Simulation summary

Calculations on HfS$_2$ (hafnium disulfide) (space group No. 166) with PET-OMat-S+D3(BJ) (machine-learned potential) (remark: without LO-TO splitting) yield a maximum zone-center phonon frequency (no LO-TO splitting) of 332 cm-1. When HfS2 (P-3m1) is measured, the highest zone-centre phonon is 336 cm⁻¹ (single crystal, Raman scattering).

Calculations on BaAl$_2$SiSe$_6$ (space group No. 1) (+2.4% biaxial strain in the (010) plane, other dimensions held) with HSE06 hybrid DFT yield a calculated direct band gap of 3.615 eV, a total energy per atom referenced to zero strain of 5.478 meV per atom and a mean in-plane stress σ$_∥$ (positive = tensile) of 1.252 GPa.

With r2SCAN meta-GGA, we obtain for Sc$_3$Sb$_2$Se (space group No. 71) (-2.4% uniaxial strain along [100]) a lattice parameter along the a axis of 3.951 angstrom, a b-axis length of 5.781 angstrom, a c-axis lattice parameter of 12.35 angstrom, a mass density of 5.384 g/cm^3, a mean nearest-neighbour distance of 2.830 angstrom and a smallest first-neighbour distance of selenium of 2.783 angstrom.

Calculations on YPd$_2$As$_2$ (space group No. 164) (on the lattice of YCu2As2) with DFT (PBEsol) yield a bulk resistivity at room temperature of 21.9 μΩ-cm.

Calculations on L12 titanium trialuminide (+1% uniaxial strain along [110], other dimensions held) with vdW-DF3-opt1 (remark: without LO-TO splitting) yield a maximum zone-center phonon frequency (no LO-TO splitting) of 344 cm-1.

Calculations on CaGaH$_5$ (space group No. 4) (+3% biaxial strain in the (001) plane, other dimensions held) with DFT (PBEsol) (remark: without LO-TO splitting) yield a maximum zone-center phonon frequency (no LO-TO splitting) of 1876 cm-1.

Calculations on Ba$_3$SeO$_6$ (space group No. 148) with r2SCAN+rVV10 yield a V/N of 15.6 Å³/atom.

With DFT (PBEsol), we obtain for TaNb$_3$C$_2$As$_2$ (space group No. 156) (on the lattice of TaNb3C2P2) a mean density of states in a window of roughly ±0.2 eV centred on E$_F$ of 0.311 states/eV per atom.

Calculations on Y3In3ZrTe8 (space group R-3m) with DFT (PBEsol) yield a stiffness matrix element C44 of 28.40 GPa, a Poisson's ratio (Voigt–Reuss–Hill average) of 0.189, a v$_L$ (polycrystal) of 3.130 km s⁻¹, a S-wave velocity of the polycrystalline material of 1.938 km s⁻¹ and a Debye temperature (elastic) of 198.8 K.

With r2SCAN meta-GGA, we obtain for Cu$_2$SiO$_3$ (space group No. 36) (remark: doubtful) a V/N of 12.9 Å³/atom.

With optB88-vdW, we obtain for Ba$_2$SrS$_3$ (space group No. 164) an electron band mass of 0.44 mₑ.

Calculations on In$_4$PbS$_3$ (space group No. 139) with PET-MAD-S 1.6 (machine-learned potential) yield a stiffness matrix element C11 of 102.4 GPa, a stiffness matrix element C12 of 24.30 GPa, a stiffness matrix element C13 of 28.70 GPa, a stiffness matrix element C33 of 121.6 GPa and a stiffness matrix element C44 of -15.77 GPa.